DFT results

crystal  symmetry  system  functional  remark  result  lab value
BeMg3SeTeS2  Cm  -0.8% uniaxial strain along [010]  DD-r2SCANH+SOC  -  computed E_g (direct) 4.080 eV  -
InGaZnO4  R3m  +0.75% uniaxial strain along [1-100]  HSE06  -  computed E_g (direct) 2.982 eV  unstrained InGaZnO4 (R-3m): band gap = 3.27 eV (powder, optical gap)
uzonite (As₄S₅)  -  -  HSE06+D3(BJ)  -  computed E_g (direct) 2.737 eV  -
KLiMg₂Bi₂  P4mm  -  r2SCANh  -  computed E_g (direct) 1.279 eV  -
La₃Se₂SF₃  R32  -  DSH+SOC  -  computed E_g (direct) 2.635 eV  -
wurtzite AlSb  -  -  PBEsol  -  computed E_g (direct) 0.957 eV  AlSb (zincblende, F-43m): smallest direct gap = 2.2 eV (300 K)
KAg₃ZrSe₄  P4̄3m  -  HSE06  -  computed E_g (direct) 2.832 eV  -
Ba₄Ge₃O₁₀  I4/mmm  +1.5% uniaxial strain along [110], other dimensions held  optPBE-vdW  doubtful: the gap is so narrow that the bands may be crossed or inverted  computed E_g (direct) 0.382 eV  -
Te2SeSO8  Cm  +1% biaxial strain in the (010) plane  PBEsol+D3(BJ)  -  computed E_g (direct) 3.091 eV  -
Ba₂SrMoO₆  Fm3̄m  -  WC  -  computed E_g (direct) 2.164 eV  -
SrMg2As2  I4/mmm  -  HSE06  -  computed E_g (direct) 1.748 eV  -
zinc-blende SiGe  F-43m  +2.4% biaxial strain in the (111) plane  PBEsol  -  computed E_g (direct) 0.995 eV  -
HfZrTiO6  P3m1  -  r2SCAN+rVV10  -  computed E_g (direct) 2.770 eV  -
ordered Ba₀.₈Ca₀.₂Se  R3̄m  on the lattice of Ba4CaTe5  r2SCANh  -  computed E_g (direct) 3.292 eV  -
ordered In₀.₈Al₀.₂N  R3m  -1.5% uniaxial strain along [1-100]  HSE06  -  computed E_g (direct) 0.939 eV; ΔE vs. the undeformed cell 1.775 meV per atom; uniaxial stress σ (positive in tension) -2.586 GPa  -
Na₂CaSnSTe₃  Cm  +3% biaxial strain in the (100) plane, other dimensions held  HSE06  -  computed E_g (direct) 1.820 eV  -
hexagonal ZnSe  -  -4.5% biaxial strain in the (10-10) plane  TASK  -  computed E_g (direct) 2.986 eV  unstrained ZnSe (wurtzite, P63mc): band gap = 2.8 eV (0 K, direct)
Lu₄SiGe₃O₁₄  R3̄m  -  HSE06  -  computed E_g (direct) 5.775 eV  -
K₂ZnGeCl₆  R3  -  r2SCAN  doubtful: two programs disagree under PBEsol  computed E_g (direct) 4.090 eV  -
RbKNaSb  P6₃mc  -  r2SCAN0  -  computed E_g (direct) 1.692 eV  -
Pb₃SnS₄  P4/mmm  -  HSE06  -  computed E_g (direct) 0.358 eV  -
chalcostibite CuSbS₂  -  -1.5% uniaxial strain along [100]  DD-r2SCANH  -  computed E_g (direct) 1.464 eV  unstrained CuSbS2 (Pnma): smallest direct gap = 1.6 eV (300 K, optical absorption)
Cd4Zn4S7Se  P3m1  -  LDA  -  computed E_g (direct) 0.503 eV  -
alpha-KHF2  I4/mcm  -  HSE06  -  computed E_g (direct) 9.396 eV  -
Hg₃HfTi₂N₆  C2/m  -  mBEEF  -  computed E_g (direct) 1.139 eV  -
KTaO3  Pm-3m  +1.5% uniaxial strain along [110]  MGGAC  -  computed E_g (direct) 3.292 eV  unstrained KTaO3 (Pm-3m): smallest direct gap = 4.35 eV (single crystal, spectroscopic ellipsometry)
BaGeS₂  Pm  -  r2SCAN+SOC  -  computed E_g (direct) 1.271 eV  -
Na₄Li₂PSb  Amm2  -  PBEsol  -  computed E_g (direct) 0.758 eV  -
Sr₆SnGeNF  F4̄3m  -  evGW0@r2SCAN  -  computed E_g (direct) 0.425 eV  -
Ba₂AuO₂Cl  R3̄m  -  LDA+U  -  computed E_g (direct) 2.211 eV  -
Hf₂TiGeO₈  Cmm2  -  HSE06  -  computed E_g (direct) 3.811 eV  -
CaZrN₂  R3̄m  -  HSE06  -  computed E_g (direct) 2.159 eV  -